First-principles data

[strained cells' stresses (r2SCAN+rVV10)] Mo2TeSe3 (P3m1): longitudinal modulus, as AMSET was given it = 93 GPa
[optB86b-vdW] Ti3Si2 (P4/mbm): net magnetic moment = 0.00 μB per atom
[r2SCAN] LaY2Ge4 (Immm), (114) surface: surface energy = 0.87 J/m²
[r2SCAN] Ni2B (Pnma): formation energy = -0.26 eV per atom [measured: Ni2B (tetragonal, I4/mcm): formation enthalpy -63.8 kJ/mol (298 K)]
[HSE06] AgPtO2 (P2/m): calculated band gap = 1.86 eV
[Boltzmann equation in PBEsol] Sr3CaO4 (Pm-3m), temperature: 300, grain: 20: mean width of the phonons, as a share of their frequency, at 300 K by the Boltzmann equation in PBEsol = 25.60 %
[r2SCAN] Cd3PI3 (Pm): formation energy = -0.55 eV per atom
[r2SCAN+U] SrMgCr(PO4)2 (P-1): bulk modulus = 90 GPa
[r2SCAN] NbW4(20-1) (C2/m): work function = 4.29 eV
[r2SCAN] YSc2Zn9 (R-3m): density = 6.42 g/cm³, energy above competing phases = -1 meV/atom, cohesive energy = 2.50 eV/atom, states at Fermi level = 0.56 per eV per atom
[r2SCAN] Bi24Nb2O41 (P222): calculated band gap = 2.04 eV
[r2SCAN+rVV10] Hf2Ni3 (I4/mmm): mean ε2 of the transitions between bands from 800 to 2500 nm = 28.5, mean absorption of a small sphere in water from 700 to 1350 nm = 7.8 μm² per μm³, mean absorption of a small sphere in water from 400 to 700 nm = 12.0 μm² per μm³
[Boltzmann transport with scattering in proportion to the density of states (r2SCAN's bands fitted to HSE06's, with spin-orbit coupling)] SnGeO3 (R-3), temperature: 900, bands: hse06, doping: 21: Seebeck coefficient with 10²¹ electrons per cm³ at 900 K, with scattering in proportion to the density of states = -131 μV/K
[HSE06] CaLaMgTaO6 (Pc): calculated least direct gap = 5.97 eV, density = 6.47 g/cm³, energy above competing phases = -16 meV/atom
[Boltzmann equation in the hybrid HSE06] rock-salt BaO, temperature: 600: mean width of the phonons, as a share of their frequency, at 600 K by the Boltzmann equation in HSE06 = 28.21 %
[Boltzmann equation in r2SCAN+rVV10] MgCd2Te3 (Cc): ratio of the best direction's lattice thermal conductivity to the worst's at 300 K by the Boltzmann equation in r2SCAN = 1.13, lattice thermal conductivity in its worst direction at 300 K by the Boltzmann equation in r2SCAN = 3.28 W/(m K), mean width of the phonons, as a share of their frequency, at 300 K by the Boltzmann equation in r2SCAN = 1.76 %, mean lattice thermal conductivity at 300 K by the Boltzmann equation in r2SCAN = 3.48 W/(m K)
[r2SCAN] MgHgSi2As4(101) (I-4) (remark: may be polar): surface energy = 0.75 J/m²
[r2SCAN] Cs2GeI2Cl4 (I4/mmm): shear modulus = 6 GPa, Young's modulus = 15 GPa
[r2SCAN+rVV10] Bi2TeS2 (R3m): lattice thermal conductivity along a at 300 K by the Boltzmann equation in r2SCAN = 2.12 W/(m K), lattice thermal conductivity along b at 300 K by the Boltzmann equation in r2SCAN = 2.12 W/(m K), lattice thermal conductivity along c at 300 K by the Boltzmann equation in r2SCAN = 0.83 W/(m K), free path beyond which half of the heat is carried at 300 K by the Boltzmann equation in r2SCAN = 41.3 nm, mean lattice thermal conductivity with one isotope of each element at 300 K by the Boltzmann equation in r2SCAN = 1.70 W/(m K), share of the heat-carrying phonons' scattering that is by four-phonon collisions at 300 K by the Boltzmann equation in r2SCAN = 8.3 %
[r2SCAN] Li5Ni3N3 (P-62m): calculated band gap = 0.00 eV
[r2SCAN] BaBi2O6 (P-31m): volume = 17.5 Å³ per atom
[r2SCAN] MgZr2Ga2 (P4/mbm): density = 5.96 g/cm³, energy above competing phases = 8 meV/atom, cohesive energy = 4.33 eV/atom, states at Fermi level = 0.32 per eV per atom
[r2SCAN+rVV10] Na6GaGe2 (R-3m): density = 2.62 g/cm³, energy above competing phases = 22 meV/atom, cohesive energy = 2.14 eV/atom, states at Fermi level = 0.22 per eV per atom
[r2SCAN+rVV10] zinc-blende MgSe (F-43m), (211) surface: surface energy = 0.80 J/m²
[r2SCAN] post-perovskite CaRhO3: bulk modulus = 175 GPa
[r2SCAN] Li4MgPd6Ag4Si16(311) (F-43m): surface energy = 0.97 J/m²
[r2SCAN] LaPt2Ge2 (P21/c): least Grüneisen parameter of a zone-centre line above 50 cm⁻¹ = 0.69, highest zone-centre line's Grüneisen parameter = 1.91, highest zone-centre line's slope with pressure = 3.26 cm⁻¹ per GPa, highest vibration at Γ, without the longitudinal shift = 232 cm⁻¹, highest Raman-active line's slope with pressure = 3.26 cm⁻¹ per GPa, bulk modulus under hydrostatic pressure = 136 GPa
[r2SCAN] Zr2Mn3Ir (P63/mmc): density = 9.09 g/cm³, energy above competing phases = 20 meV/atom, cohesive energy = 5.15 eV/atom, states at Fermi level = 0.72 per eV per atom
[r2SCAN] Rb5Sb2P2 (C2/m): bulk modulus = 14 GPa
[a photodiode's simulation (drift-diffusion, with HSE06's gap and carriers and r2SCAN's spectrum)] zinc-blende GeSi: bandwidth-efficiency product = 0.00 GHz, quantum efficiency at 940 nm = 0.00 %
[r2SCAN+U] Lu2Mn2O7 (Fd-3m): largest atomic moment = 2.69 μB, magnetisation = 0.59 T, lead of parallel spins over the best other order = 5 meV per magnetic atom [measured: saturation moment per atom 0.4727 μB (powder, 5 K, magnetization versus field)]
[linear response in r2SCAN] Er3Ni6Sn5 (Immm): electron-phonon coupling λ = 0.461